- rutile-type silica: r2SCAN+rVV10 calculated band gap 6.56 eV; vs expt.: optical gap = 8.75 eV (single crystal, 290 K, optical absorption threshold)